{"formula": "wurtzite FLi", "experiment": "FLi (Fm-3m): volume = 8.17 Å³/atom (diffraction)", "xc": "GGA-PBEsol", "volume [Å³/atom]": 10}
{"formula": "tetragonal CrN", "sg": "I4/mmm", "case": "at a pressure of 10 GPa", "experiment": "CrN (Fm-3m) at ambient pressure: volume = 8.92 Å³/atom (diffraction)", "xc": "PET-OMat-S (machine-learned potential)", "volume [Å³/atom]": 9}
{"formula": "trigonal CuS2Zn", "sg": "P3m1", "xc": "GGA-PBE", "volume [Å³/atom]": 19}
{"formula": "monoclinic FeRuS4", "sg": "P2/m", "xc": "r2SCAN meta-GGA", "volume [Å³/atom]": 14}
{"formula": "W2MoSi4Ge2", "sg": "C2", "case": "-2.4% biaxial strain in the (001) plane", "xc": "GGA-PBE", "volume [Å³/atom]": 14}
{"formula": "hexagonal BaCF2O3Zn", "sg": "P6_3/m", "case": "+1.5% isotropic strain within the (10-10) plane", "experiment": "unstrained BaCF2O3Zn (P63/m): volume = 12.56 Å³/atom (diffraction)", "xc": "PET-OMat-S (machine-learned potential)", "volume [Å³/atom]": 14}
{"formula": "GeWO5", "sg": "I4mm", "case": "at 3 GPa", "xc": "PET-MAD-S 1.6 (machine-learned potential)", "volume [Å³/atom]": 16}
{"formula": "tetragonal FeGe4Mn", "sg": "I422", "case": "-2% isotropic strain within the (100) plane", "xc": "SevenNet-l3i5 (machine-learned potential)", "volume [Å³/atom]": 14}